Calculated properties

Q: What does revTPSS give for SrSnHf2O6 in Pmm2 (remark: doubtful: it includes the strain energy of another functional's geometry)?
A: The formation energy is -2.97 eV per atom.

Task: estimate the PBEsol result for IrRhNiAl3 in P4mm.
Answer: formation energy -0.90 eV per atom

Q: What does PET-OMAD-S (machine-learned potential) give for PtPN3 in Amm2?
A: The formation energy is 0.25 eV per atom.

Task: estimate the r2SCAN result for SnSi2Ge3 in I-4m2.
Answer: formation energy 0.07 eV per atom

Task: estimate the PBEsol result for AgCrS2 in R3m.
Answer: formation energy -0.48 eV per atom

Q: What does LDA give for KLaZr2O6 in Pmm2 (remark: doubtful: it includes the strain energy of another functional's geometry)?
A: The formation energy is -3.51 eV per atom.

Task: estimate the PBEsol result for SrHfO3 in P4/mbm.
Answer: formation energy -3.48 eV per atom
In experiments on SrHfO3 (Pnma), the formation enthalpy is -1784 kJ/mol (298 K, Kubaschewski's thermochemical tables).

Task: estimate the PBEsol result for HfTi3TaN5 in R3m.
Answer: formation energy -1.78 eV per atom

Task: estimate the PET-OMAD-S (machine-learned potential) result for FeSi-type RuSi in P213.
Answer: formation energy -0.71 eV per atom
Measurements on RuSi (phase not stated) find a formation enthalpy of -84.5 kJ/mol (298 K).

Task: estimate the PBE result for SrHfS3 in P3m1.
Answer: formation energy -1.64 eV per atom

Q: What does r2SCAN give for VGeSi in I4mm?
A: The formation energy is -0.20 eV per atom.

Task: estimate the PET-OMat-S (machine-learned potential) result for TiFePd in Imma.
Answer: formation energy -0.22 eV per atom

Task: estimate the PBEsol result for InGaN2 in P3m1 (remark: doubtful: it includes the strain energy of another functional's geometry).
Answer: formation energy -0.21 eV per atom

Task: estimate the SCAN result for Ta3NbC4 in C2/c (remark: doubtful: it includes the strain energy of another functional's geometry).
Answer: formation energy -0.63 eV per atom

Q: What does r2SCAN give for Li2CeAs2 in P-3m1 (remark: doubtful: it includes the strain energy of another functional's geometry)?
A: The formation energy is -1.17 eV per atom.

Task: estimate the r2SCAN result for ZrTi3TaN5 in I4mm (remark: doubtful: it includes the strain energy of another functional's geometry).
Answer: formation energy -1.72 eV per atom

Task: estimate the PET-OMat-S (machine-learned potential) result for IrNi2Cu2Al5 in Cm.
Answer: formation energy -0.49 eV per atom

Q: What does PBE give for Ag2CoSn in Pm?
A: The formation energy is 0.18 eV per atom.

Q: What does r2SCAN give for PbSnPF in Amm2 (remark: doubtful: it includes the strain energy of another functional's geometry)?
A: The formation energy is -0.67 eV per atom.

Task: estimate the PBEsol result for cubic CsPbI3.
Answer: formation energy -1.17 eV per atom
In the lab, CsPbI3 (Pnma) shows a formation enthalpy of -538.9 kJ/mol (solution calorimetry in DMSO).

Q: What does PBE give for TiZr2TaSi4 in Pmmm (remark: doubtful: it includes the strain energy of another functional's geometry)?
A: The formation energy is -0.44 eV per atom.

Q: What does AM05 give for YAg5 in P6/mmm?
A: The formation energy is -0.10 eV per atom.

Task: estimate the PBE result for CdGa2SnSb4 in Cm (remark: doubtful: it includes the strain energy of another functional's geometry).
Answer: formation energy -0.06 eV per atom

Q: What does PBE give for W2NbSi6 in C2/m?
A: The formation energy is -0.38 eV per atom.

Task: estimate the PBEsol result for Al3N2P in P3m1.
Answer: formation energy -0.90 eV per atom

Q: What does MACE-MPA-0 (machine-learned potential) give for LaYTa2O8 in P2?
A: The formation energy is -3.42 eV per atom.

Task: estimate the SevenNet-0 (machine-learned potential) result for HfZr2GeO8 in Cm.
Answer: formation energy -2.93 eV per atom

Q: What does PBE give for GaAlO3 in Cm?
A: The formation energy is -2.41 eV per atom.

Q: What does PBE give for OsCu3 in P4/mmm?
A: The formation energy is 0.26 eV per atom.

Task: estimate the SevenNet-0 (machine-learned potential) result for CdZnSeTe in R3m.
Answer: formation energy -0.57 eV per atom

Task: estimate the PET-OMat-S (machine-learned potential) result for RuCo2Si6 in I4/mmm.
Answer: formation energy -0.38 eV per atom

Q: What does PBEsol give for Sn2ZrTiO6 in P4/mmm?
A: The formation energy is -2.33 eV per atom.